1. Rb2Ni2Nb4O13 (C2/m): PBE+U maximum local spin moment 1.790 μ_B
2. ScTlSe2 (R-3m), -3.6% uniaxial deformation along [0001], cell otherwise fixed: revPBE (remark: doubtful: the gap is so narrow that the bands may be crossed or inverted) theoretical Eg 0.1 eV
3. CuAu-I ordered In0.5Ga0.5As: PBE0 theoretical Eg 1.2 eV [measured: In0.5Ga0.5As (alloy): band gap 0.8 eV (polycrystal, 100 K, direct, n = 5e16 to 2.5e18 cm-3, photoconductivity)]
4. Ba3CaTa2O9 (P6_3/mmc): DFT-r2SCAN formation energy from the elements -3.3 eV atom⁻¹
5. MgAl2NbO6 (R32): DFT-r2SCAN theoretical Eg 0.0 eV
6. Pb2HfRuO6 (C2/m): MACE-MPA-0 (machine-learned potential) formation energy from the elements -1.9 eV atom⁻¹
7. ordered WS0.75Se1.25 (P3m1), +2% biaxial strain parallel to (0001): PET-OMat-S+D3(BJ) (machine-learned potential) average volume per atom 20 A^3/atom
8. ordered Ba0.5Sr0.5ZrO3 (P4/mmm), (110)-plane biaxial strain: -2.4%, cell clamped out of plane: HSE06@PBE theoretical Eg 5.1 eV
9. ordered PbHf0.5Ti0.5O3 (Imm2): DFT-PBEsol formation energy from the elements -2.5 eV atom⁻¹
10. MnCoSb2As2 (Pm), [010], [001] shear strain component = +3.6%: DFT-PBE mean nearest-neighbor separation 2.437 Å, shortest center-to-vertex distance in the Co coordination polyhedron 2.356 Å, longest Co bond length in the first coordination shell 2.592 Å
11. ordered GaSe0.5S0.5, two-dimensional (2D) nanosheet, biaxially strained in plane by +3%: MS2 theoretical Eg 2.1 eV
12. NiRu (R-3m): DFT-PBE mean density of states in a window of roughly ±0.2 eV centred on EF 1.402 states/eV per atom, avg. Fermi velocity vF 3.451 10⁵ m/s
13. Co2PdNi3 (P3m1): PET-OMat-S (machine-learned potential) bulk elastic modulus 186 GPa
14. cubic perovskite PbSnO3 (Pm-3m): LAK average volume per atom 14 A^3/atom [measured: PbSnO3 (Fd-3m): volume 15.39 Å³/atom (diffraction)]
15. Sr2Zn4TlIn (R-3m), on the lattice of Sr2Hg4TlIn: DFT-PBE mean density of states in a window of roughly ±0.2 eV centred on EF 0.488 states/eV per atom
16. AuAg7InSn (Pm), +1.6% uniaxial strain along [001]: DFT-PBEsol mean density of states in a window of roughly ±0.2 eV centred on EF 0.322 states/eV per atom, energy relative to the unstrained structure 1.250 meV per atom, axial stress under uniaxial loading (tensile positive) 1.274 GPa
17. Ga3N2P (P3m1), +2.4% biaxial strain parallel to (0001): PET-OMAD-S (machine-learned potential) average volume per atom 14 A^3/atom
18. antiperovskite Co3InN: RPBE mean density of states in a window of roughly ±0.2 eV centred on EF 0.556 states/eV per atom, spin polarization near the Fermi level -46.47 %, maximum local spin moment 1.008 μ_B
19. ScBN2 (Pmma): rVV10 CBM effective mass 0.35 m0
20. Au (Fm-3m): TPSS average volume per atom 17 A^3/atom [measured: volume 16.96 Å³/atom (diffraction)]
21. FeIr2NbO8 (Imm2): MACE-MPA-0 (machine-learned potential) average volume per atom 11 A^3/atom
22. NaCl-type SrO, at p = 10 GPa: DFT-PBE average volume per atom 16 A^3/atom [measured: SrO (Fm-3m) at ambient pressure: volume 17.19 Å³/atom (298 K, diffraction)]
23. TiZrO4 (Cmmm): DFT-HSE06 theoretical direct band gap 3.889 eV [measured: TiZrO4 (alloy, Pbcn): band gap 3.65 eV (diffuse reflectance at room temperature)]
24. ordered AlP0.8As0.2 (Imm2), uniaxial strain ε = -3% along [100]: DFT-PBEsol lowest zone-centre optic mode frequency (negative when imaginary) 82.70 cm⁻¹
25. HfVO4 (P4/mmm): DFT-PBE (remark: doubtful: it includes the strain energy of another functional's geometry) formation energy from the elements -2.7 eV atom⁻¹
26. Ba3ZrTi2O9 (P4/mmm), -1.5% biaxial strain in the (100) plane: rigid-ion Morse (force field) energy relative to the unstrained structure 6.322 meV per atom, mean in-plane stress σ∥ (positive = tensile) -5.129 GPa
27. ordered SnWS3.5Se0.5 (P3m1): SCAN (remark: doubtful: it includes the strain energy of another functional's geometry) formation energy from the elements -0.3 eV atom⁻¹
28. Ru2ZrN3 (I4/mmm): PET-OMat-S (machine-learned potential) average volume per atom 11 A^3/atom
29. ordered Mg0.5Zn0.5O (P4/mmm): DFT-PBEsol static dielectric constant ε0 16
30. ordered MoSe0.25Te1.75 (Pm), -1.5% biaxial strain parallel to (001): GLLB-SC theoretical direct band gap 1.113 eV
31. TiVO4 (Pc): PW91 (remark: doubtful: it includes the strain energy of another functional's geometry) formation energy from the elements -2.8 eV atom⁻¹
32. ordered ZnS0.2Te0.8 (R3m): PET-MAD-S 1.6 (machine-learned potential) lowest zone-centre optic mode frequency (negative when imaginary) 32.70 cm⁻¹